First-principles data

- hafnium platinum nickel germanide Hf2PtNiGe2 (space group P-4m2, no. 115), biaxially strained by +1% in the (001) plane: DFT-PBE frequency of the lowest Γ-point optical mode (negative values denote imaginary frequencies) 102.6 cm-1
- barium cadmium phosphide BaCd2P2 (space group P-3m1, no. 164): PET-MAD-S 1.6 (machine-learned potential) volume 25.8 Å³ per atom
- In3PAs2 (space group C222_1, no. 20): GFN1-xTB (tight binding) volume 27.5 Å³ per atom
- tungsten molybdenum selenide WMoSe4 (space group P-3m1, no. 164), uniaxially strained by -0.5% along [11-20]: DFT (LDA) calculated lowest direct bandgap 1.355 eV [experiment: unstrained WMoSe4 (alloy, P63/mmc): smallest direct gap = 1.6 eV (80 K, reflectance)]
- tungsten molybdenum selenide W3MoSe8 (space group Pmm2, no. 25): PBE+D3(BJ) volume 19.8 Å³ per atom
- Ni-Hg-Sn compound Ni2HgSn (space group P-3m1, no. 164): DFT-PBEsol calculated electronic band gap 0.00 eV
- CdHgSTe (space group P2, no. 3), biaxially strained by +1.5% in the (100) plane: DFT-PBE longest center-to-vertex distance in the Cd coordination polyhedron 2.648 angstrom, εzz (z normal to the (100) plane) -1.222 %
- silver copper bromide AgCu2Br3 (space group I-4m2, no. 119): DFT-PBEsol directional harmonic mean hole mass ⟨1/mh*⟩⁻¹ 0.317 m0